Computed values

| Crystal | Space group | Case | Functional | Remark | Calculated smallest direct gap [eV] | experimental value |
|---|---|---|---|---|---|---|
| Ga2AlSb3 | I-4m2 | - | RPBE | doubtful: the gap is so narrow that the bands may be crossed or inverted | 0.080 | - |
| InBN2 | No. 115 | -0.5% biaxial strain in the (001) plane | GW (G₀W₀@PBEsol) | - | 1.654 | - |
| Al2PSb | No. 115 | -0.75% uniaxial strain along [001] | PBE+D3 | - | 0.624 | - |
| C | No. 227 | at 4 GPa | DFT-PBEsol | - | 5.586 | C (diamond, Fd-3m) at ambient pressure: smallest direct gap 7.02 eV (single crystal, 295 K, reflectance) |
| lithium niobite (LiNbO2) | - | - | DFT (r2SCAN) | - | 1.818 | - |
| Al2NP | P3m1 | - | hybrid DFT (HSE06) | - | 0.171 | - |
| α-CaF2 | - | +3% biaxial strain in the (001) plane | PBE0@PBE | - | 10.08 | unstrained CaF2 (Fm-3m): smallest direct gap 12.1 eV (far-UV reflectance) |
| rock salt LiCl | - | at 2 GPa | DFT-PBE | - | 6.588 | LiCl (Fm-3m) at ambient pressure: band gap 9.4 eV |